{"compound": "alpha-Si3N4", "space_group": "P31c", "system": "under biaxial strain of -1.5% in the (11-20) plane", "method": "DFT (PBEsol)", "volume [Å³/atom]": 10.3, "experimental value": "unstrained Si3N4 (P31c): volume = 10.49 Å³/atom (diffraction)"}
{"compound": "NiAs-type CrAs", "method": "MACE-MPA-0 (machine-learned potential)", "volume [Å³/atom]": 16.5, "experimental value": "CrAs (Pnma): volume = 15.57 Å³/atom (diffraction)"}
{"compound": "Ba3NP", "space_group": "Pm-3m", "method": "DFT (PBEsol)", "volume [Å³/atom]": 30.9}
{"compound": "Li3Pb", "space_group": "Fm-3m", "method": "PBE+D3", "volume [Å³/atom]": 17.7, "experimental value": "volume = 18.69 Å³/atom (diffraction)"}
{"compound": "rock-salt KF", "method": "DFT (r2SCAN)", "volume [Å³/atom]": 18.8, "experimental value": "volume = 19.11 Å³/atom (diffraction)"}
{"compound": "PbHfH6", "space_group": "R-3m", "method": "DFT (r2SCAN)", "volume [Å³/atom]": 9.0}
{"compound": "MgGaAlO4", "space_group": "Imma", "system": "under biaxial strain of +1.5% in the (001) plane", "method": "DFT (PBEsol)", "volume [Å³/atom]": 10.1}
{"compound": "Mn6ZnGe", "space_group": "P4/mmm", "method": "DFT (PBE)", "remark": "not the ground state", "volume [Å³/atom]": 12.1}
{"compound": "TaNbO5", "space_group": "I4mm", "method": "DFT (LDA)", "volume [Å³/atom]": 18.5}
{"compound": "Al2NAs", "space_group": "P-4m2", "method": "PET-OMAD-S (machine-learned potential)", "volume [Å³/atom]": 15.7}
{"compound": "rutile TiO2", "space_group": "P4_2/mnm", "system": "under biaxial strain of +1% in the (001) plane", "method": "r²SCAN+D3(BJ)", "volume [Å³/atom]": 10.5, "experimental value": "unstrained TiO2 (P42/mnm): volume = 10.40 Å³/atom (diffraction)"}
{"compound": "CdBe5S3Te3", "space_group": "P3m1", "method": "PET-OMAD-S (machine-learned potential)", "volume [Å³/atom]": 19.5}
{"compound": "sphalerite-type CdSe", "method": "DFT (PBE)", "volume [Å³/atom]": 29.8, "experimental value": "CdSe (P63mc): volume = 28.05 Å³/atom (diffraction)"}
{"compound": "MnVSb2", "space_group": "P-3m1", "method": "DFT (PBEsol)", "volume [Å³/atom]": 19.2}
{"compound": "TaCoAl2", "space_group": "Fmmm", "system": "[010] axis strained uniaxially by -1.6%", "method": "DFT (PBEsol)", "volume [Å³/atom]": 14.2}
{"compound": "Cs", "space_group": "Im-3m", "method": "DFT (r2SCAN)", "volume [Å³/atom]": 123.1, "experimental value": "volume = 111.66 Å³/atom (78 K, diffraction)"}
{"compound": "TiTa2NbC4", "space_group": "P2/m", "method": "PET-MAD-S 1.6 (machine-learned potential)", "volume [Å³/atom]": 10.9}
{"compound": "Cs2AgInCl6", "space_group": "P4/mmm", "method": "DFT (PBEsol)", "volume [Å³/atom]": 28.5, "experimental value": "Cs2AgInCl6 (Fm-3m): volume = 28.68 Å³/atom (213 K, diffraction)"}
{"compound": "Pb2ZrSnO6", "space_group": "P4/mmm", "method": "SevenNet-0 (machine-learned potential)", "volume [Å³/atom]": 14.5}
{"compound": "PtNi3Si4", "space_group": "R3", "system": "external pressure of 12 GPa", "method": "DFT (LDA)", "volume [Å³/atom]": 11.2}
{"compound": "Hf2ZrSe6", "space_group": "P-31m", "method": "PET-MAD-S 1.6+D3(BJ) (machine-learned potential)", "volume [Å³/atom]": 25.2}
{"compound": "Ni4AlSi", "space_group": "P-6m2", "method": "DFT (PBE)", "volume [Å³/atom]": 11.3}
{"compound": "ordered In0.25Ga0.75As", "space_group": "Cc", "method": "GFN1-xTB (tight binding)", "volume [Å³/atom]": 24.3}
{"compound": "ZnIn2Se4", "space_group": "I-4", "method": "DFT (PBE)", "volume [Å³/atom]": 28.4, "experimental value": "volume = 26.60 Å³/atom (diffraction)"}